We ran DFT-PBEsol on orthorhombic BiPb2ScO6 (Amm2) and found that its volume is 14.6 Å³ per atom. We ran r2SCAN+D3(BJ) on trigonal ordered AlSe0.75S0.25 (P3m1) ((0001) in-plane biaxial strain of +0.8%) and found that its volume is 24.3 Å³ per atom. When orthorhombic ZrNbO4 (Pmn2_1) is calculated with SevenNet-l3i5 (machine-learned potential), the volume is 12.8 Å³ per atom. When B2 AuLu (Pm-3m) is calculated with DFT-PBEsol, the volume is 21.1 Å³ per atom. Measurements on it find a volume of 21.35 Å³/atom (diffraction).